DFT results

Zr2Be2Te (R-3m) by rev-vdW-DF2 → calculated Eg 0.00 eV
Li2MgBr4 (I-42m) by r2SCAN meta-GGA → atomic volume 28.7 A^3/atom
ScVNi2Sb2 (I-42d) by r2SCAN meta-GGA → crystal density 7.06 g/cm³, energy of cohesion 4.43 eV/atom, total density of states (TDOS) at EF 0.462 per eV per atom
Cs4Cu3F10 (C2) by r2SCAN meta-GGA → magnetic moment 0.18 Bohr magnetons per atom
MnCuGe (R3m) by r2SCAN meta-GGA → crystal density 6.60 g/cm³, energy of cohesion 3.66 eV/atom, total density of states (TDOS) at EF 0.24 per eV per atom
KZnP (P63/mmc) by r2SCAN meta-GGA → atomic volume 24.1 A^3/atom; vs experimental value: volume = 24.48 Å³/atom (diffraction)
SrOsNbO6 (P312) by r2SCAN meta-GGA → atomic volume 14.3 A^3/atom
TlCrF3 (C2221) by r2SCAN+U → highest magnetic moment on any atom 3.06 μ_B, μ0M 0.00 T, FM stabilisation energy against the most favourable competing order -15 meV per magnetic atom
CdSb2O6 (P63/mcm) by r2SCAN meta-GGA → magnetic moment 0.00 Bohr magnetons per atom
Mn3OsH (P63/mmc) by r2SCAN meta-GGA → crystal density 10.41 g/cm³, energy of cohesion 4.05 eV/atom, total density of states (TDOS) at EF 0.44 per eV per atom
RbLiBe2O3 (Cmcm) by r2SCAN+rVV10 → atomic volume 15.1 A^3/atom
Ba2Be2HfO6 (R-3m) by HSE06 hybrid DFT → calculated Eg 6.31 eV
LiVBr3 (R-3c) by GGA-PBE → highest magnetic moment on any atom 2.54 μ_B, μ0M 0.28 T, FM stabilisation energy against the most favourable competing order 5 meV per magnetic atom
Lu2MgHfO6 (R3) by r2SCAN meta-GGA → heat of formation -3.62 eV/atom
BaMgI4 (I41/a) by r2SCAN+rVV10 → atomic volume 41.9 A^3/atom
FeSbTe (P21/c) by r2SCAN meta-GGA → magnetic moment 0.00 Bohr magnetons per atom
NbReO5Cl2 (Cm) by r2SCAN+rVV10 → crystal density 4.45 g/cm³, energy of cohesion 5.38 eV/atom, total density of states (TDOS) at EF 0.126 per eV per atom
LiInS2 (Cm) by r2SCAN meta-GGA → atomic volume 22.8 A^3/atom; vs experimental value: LiInS2 (Pna21): volume = 22.43 Å³/atom (diffraction)
Sr2Pt2In (Immm) by r2SCAN meta-GGA → heat of formation -0.88 eV/atom
DyPdHg (P-62m) by GGA-PBE → heat of formation -0.72 eV/atom
Ca3Al2As4 (C2/c) by HSE06 hybrid DFT → calculated Eg 1.70 eV
K2Lu2Bi2F (I4/mmm) by r2SCAN meta-GGA → crystal density 6.74 g/cm³, energy relative to competing phases 82 meV/atom, energy of cohesion 3.57 eV/atom, total density of states (TDOS) at EF 0.39 per eV per atom
Rb2AgF (R-3m) by r2SCAN meta-GGA → magnetic moment 0.00 Bohr magnetons per atom
distorted antiperovskite Ca3AsN by GGA-PBE → atomic volume 21.7 A^3/atom; vs experimental value: volume = 21.45 Å³/atom (diffraction)